Na5CoSO2 (P4/mmm) was studied in PBE, where its largest spin moment on one atom equals 1.757 μB.
Within mBJ, BaMnO3 (barium manganese trioxide) (R3m) ((0001) biaxial strain, ε∥ = +4.5%, ε⊥ = 0) is found to have a largest spin moment on one atom of 2.560 μB. When unstrained BaMnO3 (P63/mmc) is measured, the ordered moment is 1.31 μB (for Mn, 1.7 K, neutron powder diffraction).
Within PBE+U, Na2MnNiF7 (Imma) is found to have a largest spin moment on one atom of 3.820 μB.
Ag2MnSnS4 (I-42m) was studied in PBEsol, where its largest spin moment on one atom equals 3.985 μB.
CsCaMn4As4 (P4/mmm) was studied in PBE, where its largest spin moment on one atom equals 3.210 μB.
Within LDA, MnBi2Te4 (R-3m) (remark: not the ground state) is found to have a largest spin moment on one atom of 4.588 μB. Experiment gives it an ordered moment of 4.04 μB (for Mn, 10 K, neutron powder diffraction).
CdNi3Mn4O12 (Im-3) was studied in PBE+U, where its largest spin moment on one atom equals 3.060 μB.
Within rSCAN, β-chromic phosphate ((001) biaxial strain, ε∥ = +3%, ε⊥ = 0) (remark: not the ground state) is found to have a largest spin moment on one atom of 2.873 μB. As measured, unstrained CrPO4 (β, CrVO4 type, Cmcm) has an ordered moment of 2.5 μB (for Cr, neutron diffraction).
Within PBEsol, ilmenite-type MnNiO3 (under biaxial strain of -2.4% in the (11-20) plane) is found to have a largest spin moment on one atom of 2.397 μB and a mean in-plane stress, positive in tension of -9.583 GPa. Experimentally, unstrained MnNiO3 (R-3) has an ordered moment of 2.2 μB (for Mn, neutron diffraction).
As4MnOs2O14 (P-1) was studied in r2SCAN, where its largest spin moment on one atom equals 4.580 μB.
Na5Fe2Cr5O12 (C2) was studied in PBE+U, where its largest spin moment on one atom equals 3.720 μB.
Within LDA, CoSbO4 (I-4m2) (under biaxial strain of -1.6% in the (100) plane) (remark: doubtful) is found to have a largest spin moment on one atom of 0.533 μB.
Ag2FeSi2O6 (Fdd2) was studied in PBE+U, where its largest spin moment on one atom equals 3.720 μB.
Within PBE+U, Na14Ni2O9 (P-3) is found to have a largest spin moment on one atom of 1.780 μB.
Within PBEsol, ZnCr2Se4 (Fd-3m) is found to have a largest spin moment on one atom of 2.788 μB. In the lab, it shows an ordered moment of 3 μB (for Cr, 4.2 K).
Sr2LaMn3O7 (Pmmm) was studied in PBE+U, where its largest spin moment on one atom equals 4.290 μB.
MnZnO2 (Pmc2_1) (under biaxial strain of -3% in the (001) plane) was studied in PBE+U, where its largest spin moment on one atom equals 4.472 μB.
Eu6Si5C2 (Pmmn) was studied in PBE+U, where its largest spin moment on one atom equals 6.760 μB.
Within r2SCAN, CoNi11O16 (P-4m2) is found to have a largest spin moment on one atom of 2.870 μB.
Within PBE+U, sigma-nickel diphosphate (under biaxial strain of -2% in the (001) plane) (remark: not the ground state) is found to have a largest spin moment on one atom of 1.745 μB.
Mn3AgO6 (Cc) was studied in r2SCAN, where its largest spin moment on one atom equals 3.740 μB.
Within r2SCAN, Cd4MnSe5 (R3m) is found to have a largest spin moment on one atom of 4.430 μB.
Within PBE+U, Sr2NiF6 (Cmce) is found to have a largest spin moment on one atom of 1.840 μB.
rhodochrosite (manganous carbonate) (uniaxial strain ε = -1% along [11-20]) was studied in PBEsol, where its largest spin moment on one atom equals 4.110 μB, its energy relative to the unstrained cell equals 0.485 meV/atom and its uniaxial stress, positive in tension equals -1.447 GPa. When unstrained MnCO3 (calcite, R-3c) is measured, the ordered moment is 5 μB (for Mn).
Bi2FeAlO6 (R-3) (under biaxial strain of -1% in the (0001) plane) was studied in r2SCAN, where its largest spin moment on one atom equals 4.113 μB.
BaVF5 (Pmma) was studied in r2SCAN, where its largest spin moment on one atom equals 1.870 μB.
Within r2SCAN, NaLiMn2O4 (Imma) is found to have a largest spin moment on one atom of 4.120 μB.
CrNbS2O10 (P4) (+3% [100] uniaxial strain, lateral dimensions fixed) was studied in PBEsol, where its largest spin moment on one atom equals 2.507 μB, its energy relative to the unstrained cell equals 6.637 meV/atom and its uniaxial stress, positive in tension equals 6.679 GPa.
Within r2SCAN+rVV10, TaW2ReSe8 (Pmm2) (remark: doubtful) is found to have a largest spin moment on one atom of 0.464 μB.
TiCl2 (titanium(II) chloride) (Fm-3m) was studied in r2SCAN+rVV10, where its largest spin moment on one atom equals 1.671 μB.
Within PBEsol, Li4RuIrO6 (C2) (under biaxial strain of +1.6% in the (010) plane) is found to have a largest spin moment on one atom of 1.290 μB.
La2NiAlO6 (C2/m) was studied in RPBE, where its largest spin moment on one atom equals 0.797 μB.